- tetragonal LaIrSi (I41md): r²SCAN volume per atom 21.8 Å3/atom; vs measured: LaIrSi (P213): volume 21.47 Å³/atom (diffraction)
- trigonal ordered W0.75Mo0.25O2 (P3m1): r²SCAN volume per atom 11.2 Å3/atom
- orthorhombic BaSiOTeSe (P212121): HSE06+D3 volume per atom 25.9 Å3/atom
- hexagonal YPt2In (P63/mmc): r²SCAN volume per atom 20.2 Å3/atom
- rhombohedral Zr6Fe14Co8Zn (R3m): r²SCAN volume per atom 13.8 Å3/atom
- cubic Lu4Pt7Al6 (Im-3m): PBE volume per atom 17.6 Å3/atom
- tetragonal Ba2Hf3O8 (P-4m2): r²SCANh volume per atom 14.3 Å3/atom
- quaternary Heusler MnCoRhSn: r²SCAN volume per atom 14.4 Å3/atom
- NaTl2MoF6 (Fm-3m): PBE volume per atom 16.9 Å3/atom; vs measured: volume 16.17 Å³/atom (diffraction)
- monoclinic MnIn2VI6 (P21/c): r²SCAN+U+rVV10 volume per atom 34.3 Å3/atom
- orthorhombic LiCrTaO4 (Imma): r²SCAN volume per atom 11.8 Å3/atom
- CsTlSn2Te6 (P1): r²SCAN volume per atom 44.6 Å3/atom
- cubic NaNiH3 (Pm-3m): r²SCAN volume per atom 7.6 Å3/atom
- monoclinic LiVTe2 (C2/m): r²SCAN+rVV10 volume per atom 23.0 Å3/atom
- orthorhombic PuVB4 (Cmmm): PBE volume per atom 10.1 Å3/atom
- orthorhombic TaIr2 (Cmcm): r²SCAN volume per atom 15.3 Å3/atom
- Rb2TiTaTe6 (P2/c): r²SCAN+rVV10 volume per atom 33.5 Å3/atom
- orthorhombic Cs2HfSe3 (Cmcm): PBE volume per atom 38.5 Å3/atom
- orthorhombic TbOsSi2 (Cmcm), spin polarisation off: PBE volume per atom 18.0 Å3/atom
- LaReB4 (Cmmm): r²SCAN volume per atom 11.3 Å3/atom
- triclinic Al2Si4O11 (P1): r²SCAN volume per atom 12.0 Å3/atom; vs measured: Al2Si4O11 (P-1): volume 13.06 Å³/atom (diffraction)
- double perovskite Ba2FeMoO6 (Fm-3m): r²SCAN volume per atom 13.1 Å3/atom; vs measured: volume 13.13 Å³/atom (diffraction)
- rhombohedral NaCuNb2S4 (R3m): r²SCAN volume per atom 17.2 Å3/atom
- orthorhombic KV2F6 (Ima2): r²SCAN+rVV10 volume per atom 15.5 Å3/atom